Simulation summary

SG4 gives CdHg4S3Te2 [Cm] a cell volume per atom of 29 Å^3/atom.
Experimentally, Si (Ia-3) has a volume of 18.26 Å³/atom (diffraction). MS0 gives silicon-III a cell volume per atom of 18 Å^3/atom.
MACE-MPA-0 (machine-learned potential) gives Pt3Se8 [R-3] a cell volume per atom of 21 Å^3/atom.
Experiment gives unstrained PbSe (Fm-3m) a volume of 28.67 Å³/atom (298 K, diffraction). vdW-DF-cx gives rock-salt lead(II) selenide (biaxially strained by +0.5% in the (110) plane) a cell volume per atom of 30 Å^3/atom.
HISS predicts that Ba2Sr3Pd [C2/m] has a cell volume per atom of 53 Å^3/atom.
PET-OMat-S (machine-learned potential) predicts that Pb4SSe2Te [R3m] (biaxially strained by +1.5% in the (11-20) plane) has a cell volume per atom of 31 Å^3/atom.
GGA-PBEsol predicts that Cu3RhAl4 [Cmmm] has a cell volume per atom of 13 Å^3/atom.
r²SCAN predicts that SrYSi4 [I-4m2] has a cell volume per atom of 21 Å^3/atom.
HSE predicts that SnSiO4 [P2221] has a cell volume per atom of 18 Å^3/atom.
HISS gives Nb2CrMn [Fm-3m] a cell volume per atom of 14 Å^3/atom.
r2SCAN+D4 gives KAgO2 [C2/c] (biaxially strained by +1.5% in the (001) plane) a cell volume per atom of 20 Å^3/atom.
GGA-PBEsol gives Ti4ZnInO2 [P-6m2] a cell volume per atom of 13 Å^3/atom.
r²SCAN predicts that RbRaF6 [Pm-3] (uniaxial strain ∥ [001]: -2%) has a cell volume per atom of 17 Å^3/atom.
As measured, LiO (P63/mmc) has a volume of 8.47 Å³/atom (diffraction). r²SCAN gives lithium peroxide (LiO) [P-6m2] a cell volume per atom of 8 Å^3/atom.
GGA-PBEsol gives Zr2TaN3 [C2/m] a cell volume per atom of 11 Å^3/atom.
GGA-PBEsol predicts that AgZn2InS4 [I-42m] has a cell volume per atom of 21 Å^3/atom.
CHGNet 0.3.0 (machine-learned potential) gives WPt5 [P-62m] (at 4.5 GPa) a cell volume per atom of 15 Å^3/atom.
r²SCAN predicts that CaPbSe2 [P4/mmm] has a cell volume per atom of 28 Å^3/atom.
GGA-PBEsol predicts that ZnMnP [P4/nmm] (remark: doubtful: it relaxed to a cell whose proportions differ from the given one's by over 8%) has a cell volume per atom of 13 Å^3/atom.
r²SCAN gives Al4P3As [P-4m2] (biaxially strained by +1% in the (001) plane) a cell volume per atom of 21 Å^3/atom.
HISS gives NbAu4 [C2/m] a cell volume per atom of 17 Å^3/atom.
rev-vdW-DF2 predicts that Na2YBiO4 [P2/m] has a cell volume per atom of 14 Å^3/atom.
SG4 gives AcLaTl2S4 [P2/m] a cell volume per atom of 29 Å^3/atom.
PET-OMAD-S (machine-learned potential) predicts that In3AlSb4 [P3m1] has a cell volume per atom of 33 Å^3/atom.